Mo8P5 (Pm): calculated and measured properties

Superconducting temperature: calculated: r²SCAN, by McMillan's formula 3.4 K; r²SCAN, by Allen and Dynes formula 3.5 K; r2SCAN 3 K | measured: 5.8 K
Volume: calculated: PBE 14.44 Å³/atom; r2SCAN 14.29 Å³/atom | measured: 14.29 Å³/atom (diffraction)
Band gap: calculated: PBE 0.00 eV; r2SCAN 0.00 eV | measured: 0 eV (a metal, no gap)